{"formula": "diamond-cubic germanium", "case": "(001)-plane biaxial strain: -1.5%", "xc": "LAK", "volume [Å³ per atom]": 23.8, "measured": "unstrained Ge (Fd-3m): volume = 22.64 Å³/atom (298 K, diffraction)"}
{"formula": "rock-salt calcia", "xc": "r²SCAN", "volume [Å³ per atom]": 13.9, "measured": "volume = 13.95 Å³/atom (298 K, diffraction)"}
{"formula": "bcc sodium", "case": "(110)-plane biaxial strain: -1%", "xc": "PBEsol", "remark": "doubtful", "volume [Å³ per atom]": 36.0, "measured": "unstrained Na (Im-3m): volume = 39.49 Å³/atom (293 K, diffraction)"}
{"formula": "magnesia", "sg": "Fm-3m, no. 225", "case": "(110)-plane biaxial strain: +1%", "xc": "PET-OMat-S (machine-learned potential)", "volume [Å³ per atom]": 9.8, "measured": "unstrained MgO (Fm-3m): volume = 9.44 Å³/atom (diffraction)"}
{"formula": "face-centered cubic aluminum", "xc": "PBEsol", "volume [Å³ per atom]": 16.2, "measured": "volume = 16.60 Å³/atom (diffraction)"}
{"formula": "germanium carbide", "sg": "R-3m, no. 166", "case": "(0001)-plane biaxial strain: +1.2%", "xc": "PBE+D3(BJ)", "volume [Å³ per atom]": 12.8}
{"formula": "antifluorite Rb2Te", "sg": "Fm-3m", "case": "-3% uniaxial strain along [001]", "xc": "PBEsol", "volume [Å³ per atom]": 49.3}
{"formula": "IrAl3", "sg": "P63/mmc, no. 194", "case": "(0001)-plane biaxial strain: -4.5%", "xc": "RPBE", "volume [Å³ per atom]": 14.6}
{"formula": "Al2PN", "sg": "R3m", "xc": "r²SCAN", "volume [Å³ per atom]": 15.0}
{"formula": "γ-molybdenum monocarbide", "case": "under 10 GPa", "xc": "PET-OMAD-S (machine-learned potential)", "volume [Å³ per atom]": 9.9}
{"formula": "AlB2-type scandium diboride", "xc": "PW91", "volume [Å³ per atom]": 10.0, "measured": "volume = 10.08 Å³/atom (diffraction)"}
{"formula": "gamma-TiCu", "case": "(001)-plane biaxial strain: +2%", "xc": "PET-OMat-S (machine-learned potential)", "volume [Å³ per atom]": 14.6, "measured": "unstrained TiCu (P4/nmm): volume = 14.22 Å³/atom (diffraction)"}
{"formula": "6H-silicon carbide", "sg": "P63mc, no. 186", "case": "(11-20)-plane biaxial strain: +2.4%", "xc": "PBEsol", "volume [Å³ per atom]": 10.8, "measured": "unstrained SiC (6-layer polytype, P63mc): volume = 10.36 Å³/atom (diffraction)"}
{"formula": "BaAlGeH", "sg": "P3m1, no. 156", "case": "(0001)-plane biaxial strain: -1%", "xc": "CHGNet 0.3.0+D3(BJ) (machine-learned potential)", "volume [Å³ per atom]": 20.7, "measured": "unstrained BaAlGeH (P3m1): volume = 21.32 Å³/atom (300 K, diffraction)"}
{"formula": "B2 ScRu", "sg": "Pm-3m, no. 221", "case": "(001)-plane biaxial strain: +1%", "xc": "LDA", "volume [Å³ per atom]": 15.6, "measured": "unstrained ScRu (Pm-3m): volume = 16.43 Å³/atom (diffraction)"}
{"formula": "rock-salt scandium antimonide", "sg": "Fm-3m, no. 225", "xc": "r²SCAN", "volume [Å³ per atom]": 25.4, "measured": "volume = 24.87 Å³/atom (diffraction)"}
{"formula": "rock-salt zinc(II) oxide", "xc": "PET-OMat-S (machine-learned potential)", "volume [Å³ per atom]": 10.2, "measured": "ZnO (P63mc): volume = 11.90 Å³/atom (293 K, diffraction)"}
{"formula": "rutile osmium dioxide", "xc": "PBEsol", "volume [Å³ per atom]": 10.5, "measured": "volume = 10.75 Å³/atom (diffraction)"}
{"formula": "fcc copper", "case": "(001)-plane biaxial strain: -0.8%", "xc": "RPBE", "volume [Å³ per atom]": 12.4, "measured": "unstrained Cu (Fm-3m): volume = 11.83 Å³/atom (diffraction)"}
{"formula": "C15 LaMg2", "xc": "PBE", "volume [Å³ per atom]": 28.3, "measured": "volume = 28.49 Å³/atom (295 K, diffraction)"}
{"formula": "zinc-blende cadmium telluride", "case": "(001)-plane biaxial strain: +3%", "xc": "PET-OMAD-S (machine-learned potential)", "volume [Å³ per atom]": 34.8, "measured": "unstrained CdTe (F-43m): volume = 34.01 Å³/atom (diffraction)"}
{"formula": "B20 cobalt monosilicide", "sg": "P213, no. 198", "case": "under 3 GPa", "xc": "LDA", "volume [Å³ per atom]": 10.3}
{"formula": "GaIn2P3", "sg": "I-4m2, no. 119", "xc": "PET-MAD-S 1.6 (machine-learned potential)", "volume [Å³ per atom]": 23.8}
{"formula": "3C-elemental silver", "case": "(001)-plane biaxial strain: -1.5%", "xc": "PBEsol", "remark": "doubtful: the k-mesh, or the interpolation on it, may be too coarse", "volume [Å³ per atom]": 16.5, "measured": "unstrained Ag (Fm-3m): volume = 16.87 Å³/atom (diffraction)"}